SnPt6Ta (P4/mmm), -1.5% biaxial strain in the (001) plane
functional: PET-OMat-S (machine-learned potential)
volume: 16 A^3/atom

ordered In0.2Al0.8P0.2Sb0.8 (I-4)
functional: r²SCAN
volume: 28 A^3/atom

ordered HgGe0.5Si0.5P2 (I-4)
functional: GGA-PBEsol
volume: 22 A^3/atom

Ag6CaSb2 (P4/mmm)
functional: r²SCAN+SOC
volume: 22 A^3/atom

Hf3FeIr2 (P4/mmm), +1.2% biaxial strain in the (001) plane
functional: r²SCAN
volume: 17 A^3/atom

CdAg5Zn2 (I4/mmm)
functional: GGA-PBEsol
volume: 16 A^3/atom

Sr4O2TeSe (Amm2)
functional: r²SCAN
volume: 27 A^3/atom

FeSi2 (Fm-3m)
functional: LDA
volume: 12 A^3/atom
experiment: FeSi2 (P4/mmm): volume = 12.47 Å³/atom (diffraction)